Computed values

G0W0@r²SCAN gives orthorhombic strontium erbium oxide SrEr2O4 [Pnma] (remark: 4f levels left out) a calculated Eg^G₀W₀ of 6.17 eV.

hybrid DFT (HSE06) predicts that tetragonal silver indium gallium selenide Ag2InGaSe4 [I-4] has a calculated Eg^dir of 1.18 eV, a calculated Eg^SOC of 1.11 eV, a calculated density of 5.58 g/cm3 and a decomposition energy (negative if stable) of 1 meV/atom. Measurements on AgGa0.5In0.5Se2 (alloy, I-42d) find a band gap of 1.4 eV (optical transmission edge).

DFT (r2SCAN) predicts that monoclinic scandium palladium germanide Sc2PdGe [P21/m] has a V/N of 19.1 Å³ per atom.

DFT (r2SCAN) predicts that the zircon-type praseodymium orthovanadate(1 0 0) surface has a surface energy of 0.58 J/m2.

DFT (r2SCAN) predicts that the double perovskite La2MgIrO6(0 1 2) surface has a surface energy of 1.54 J/m2.

DFT (r2SCAN) gives the tetragonal cadmium zinc sulfide CdZn4S5(1 3 0) surface [I-4] a surface energy of 0.66 J/m2.

DFT (LDA) predicts that tetragonal palladium tin arsenide Pd8Sn2As [P4/mmm] has a V/N of 15.4 Å³ per atom.

hybrid DFT (HSE06) predicts that a neutral oxygen vacancy (V_O) in monoclinic gallium titanium oxide Ga4TiO8 [C2/m] (O-rich) has a formation energy E_f of 4.05 eV.

hybrid DFT (HSE06) gives Ba2ZnUO6 [Fm-3m] a total magnetic moment per atom of 0.00 μB per atom.

RPBE gives the (001) surface of In3Te [Imma] (remark: relaxed again to a c axis 7% longer than its try's) a *CO adsorption energy ΔE from RPBE of -0.01 eV, a *COOH adsorption energy ΔE from RPBE of 0.25 eV and a CO adsorption energy minus COOH adsorption energy using the RPBE functional of -0.26 eV.

the study of doping limits (r²SCAN+rVV10, against HSE06's band edges) predicts that rhombohedral CdIn4As4Se [R3m] has an n-type doping limit (E_CBM − EF) of -0.60 eV and a p-type Fermi-level pinning energy above the valence-band maximum of 0.15 eV.

r²SCANh gives brookite titanium dioxide a total magnetic moment per atom of 0.00 μB per atom.